First-principles data

GGA-PBE predicts that InGaN2 [Pna2_1] has a ρ_calc of 6.422 g/cm3, a ⟨dNN⟩ of 2.020 angstrom, a unit cell dimension a of 5.863 angstrom, a lattice constant b of 6.808 angstrom, a c lattice constant of 5.507 angstrom and a closest interatomic contact involving gallium of 1.965 angstrom.

GGA-PBEsol predicts that zinc blende cadmium sulfide [F-43m] ((110) biaxial strain, ε = -1.5%) has a ρ_calc of 4.906 g/cm3, a ⟨dNN⟩ of 2.512 angstrom, a minimum first-shell coordination distance d_min of Cd of 2.512 angstrom, a distance from cadmium to the furthest atom in its first coordination sphere of 2.517 angstrom and a perpendicular strain ε⊥ along the (110) normal of 1.587 %. In experiments on unstrained CdS (cubic, F-43m), the density is 4.82 g/cm³.

GGA-PBE gives HfZrS4 [R-3m] a ρ_calc of 5.681 g/cm3, a ⟨dNN⟩ of 2.557 angstrom, a unit cell dimension a of 4.714 angstrom, a c lattice constant of 18.13 angstrom and an average S-site bond length (4 nearest neighbors) of 2.710 angstrom.

GGA-PBEsol predicts that PtNiCu [P3m1] has a ρ_calc of 13.96 g/cm3, a ⟨dNN⟩ of 2.517 angstrom, a unit cell dimension a of 2.641 angstrom, a c lattice constant of 6.244 angstrom and an average Pt-site bond length (12 nearest neighbors) of 2.640 angstrom.

GGA-PBEsol predicts that MnAu [R-3m] (remark: not the ground state) has a ρ_calc of 13.01 g/cm3, a ⟨dNN⟩ of 2.735 angstrom, a unit cell dimension a of 2.943 angstrom, a c lattice constant of 12.86 angstrom and an average Au-site bond length (12 nearest neighbors) of 2.839 angstrom.

GGA-PBEsol gives W3Ti2 [C2/m] a ρ_calc of 13.75 g/cm3, a ⟨dNN⟩ of 2.688 angstrom, a unit cell dimension a of 13.02 angstrom, a lattice constant b of 4.427 angstrom, a c lattice constant of 2.743 angstrom and a conventional-cell β of 98.71 °.

GGA-PBEsol predicts that AgBiSe2 (silver bismuth selenide) [I4_1/amd] has a ρ_calc of 8.227 g/cm3, a ⟨dNN⟩ of 2.834 angstrom, a unit cell dimension a of 5.770 angstrom, a c lattice constant of 11.51 angstrom and a closest interatomic contact involving bismuth of 2.886 angstrom. Measurements on AgBiSe2 (P-3m1) find a density of 7.95 g/cm³ (300 K, X-ray density).

r²SCAN predicts that diamond (carbon) has a ρ_calc of 3.546 g/cm3, a ⟨dNN⟩ of 1.540 angstrom, a unit cell dimension a of 3.557 angstrom and an average C-site bond length (4 nearest neighbors) of 1.540 angstrom. In experiments on it, the density is 3.5 g/cm³ (diamond (bort)) and a = 3.567 Å (diamond, 300 K).

r²SCAN predicts that HfWSi4 [Cmmm] has a ρ_calc of 9.004 g/cm3, a ⟨dNN⟩ of 2.669 angstrom, a unit cell dimension a of 4.644 angstrom, a lattice constant b of 8.158 angstrom, a c lattice constant of 4.622 angstrom and an average Hf-site bond length (10 nearest neighbors) of 2.698 angstrom.

GGA-PBE gives VTaO4 [P2_1] a ρ_calc of 7.809 g/cm3, a ⟨dNN⟩ of 2.016 angstrom, a unit cell dimension a of 4.993 angstrom, a lattice constant b of 5.024 angstrom, a c lattice constant of 5.115 angstrom and a conventional-cell β of 101.3 °.

GGA-PBEsol predicts that rhombohedral gallium fluoride (remark: doubtful) has a ρ_calc of 4.471 g/cm3, a ⟨dNN⟩ of 1.899 angstrom, a c lattice constant of 13.13 angstrom and an average Ga-site bond length (6 nearest neighbors) of 1.899 angstrom. Measurements on it find a density of 4.47 g/cm³ (trigonal, heated in F2 at 630 C) and a = 5.012, c = 12.99 Å (293 K, diffraction).

GGA-PBE gives Ga2AlP3 [R3] a ρ_calc of 3.439 g/cm3, a ⟨dNN⟩ of 2.381 angstrom, a unit cell dimension a of 6.726 angstrom, a c lattice constant of 19.18 angstrom and an average P-site bond length (4 nearest neighbors) of 2.384 angstrom.

GGA-PBEsol gives Zr2TiN3 [C2/m] a ρ_calc of 6.865 g/cm3 and a ⟨dNN⟩ of 2.206 angstrom.

r²SCAN predicts that HfZrO4 (HZO) [P2_1/c] has a ρ_calc of 7.308 g/cm3, a ⟨dNN⟩ of 2.083 angstrom, a unit cell dimension a of 5.823 angstrom, a lattice constant b of 4.843 angstrom, a c lattice constant of 5.821 angstrom and a conventional-cell β of 112.5 °.

GGA-PBEsol gives NbSi [Cmmm] a ρ_calc of 6.514 g/cm3, a ⟨dNN⟩ of 2.582 angstrom, a unit cell dimension a of 3.519 angstrom, a lattice constant b of 4.639 angstrom, a c lattice constant of 3.779 angstrom and an average Nb-site bond length (12 nearest neighbors) of 2.828 angstrom.

PBE+D3(BJ) gives InGa2AlS4 [P3m1] a ρ_calc of 3.750 g/cm3, a ⟨dNN⟩ of 2.391 angstrom, a unit cell dimension a of 3.651 angstrom, a c lattice constant of 31.41 angstrom and an average S-site bond length (3 nearest neighbors) of 2.391 angstrom.